DFT results

At the SCAN level, Al3B2P5 in I-4m2 shows a hole mass (harmonic mean over directions) of 0.395 m_e. According to r²SCAN+rVV10, S2Se2SnV in P-3m1 has a net magnetic moment of 0.17 μB/atom. According to HSE06+D3, C10H8N2S2 in P21/c (at 2 GPa) has a longest distance from S to its first shell of neighbours of 1.734 Å and a change in volume of -11.85 %. At the r²SCAN level, AsCuEu in P4/nmm shows a density of states within about 0.2 eV of the Fermi level of 0.969 states/eV per atom, a spin polarisation near the Fermi level of 95.32 % and a largest spin moment on one atom of 6.510 μB. When AsCuEu (hexagonal BeZrSi-type, P63/mmc) is measured, the ordered moment is 6.95 μB (for Eu, 1.5 K, powder neutron diffraction). According to HSE06, Fe3Ta2Zr in P4/mmm (without spin polarization) has a density of states within about 0.4 eV of the Fermi level of 0.419 states/eV per atom and an energy relative to the ferromagnetic start of 620.6 meV per Fe atom. At the optB88-vdW level, PtCu3 in Pmm2 shows a calculated band gap of 0.00 eV. In experiments on PtCu3 (disordered fcc (A1), Fm-3m), the band gap is 0 eV (metallic, no gap). According to rVV10, C4H8N10O8 in P-1 (at a pressure of 3 GPa) (remark: doubtful) has a mean electron effective mass of 4.08 m_e. At the LDA level, B2OTi3 in C2/m shows a density of states within about 0.4 eV of the Fermi level of 0.301 states/eV per atom. At the HSE06+D3 level, AlInSe3 in R3m shows a lattice constant a of 3.853 Å, a lattice constant c of 29.10 Å, a density of 5.043 g/cm³ and a mean distance to the nearest neighbour of 2.538 Å. At the B1WC level, Ag2CaGeS3Se in P2_1 shows a calculated smallest direct gap of 2.304 eV. According to LDA, Ni3Sb4Sr2Zr in P-4m2 has a volume of 21.3 Å³/atom. At the r²SCAN level, ordered InP0.6Sb0.4 in Imm2 ((001) plane strained biaxially by +4.5%, remaining dimensions unchanged) shows an energy relative to the unstrained cell of 40.94 meV/atom and a mean in-plane stress, positive in tension of 4.543 GPa.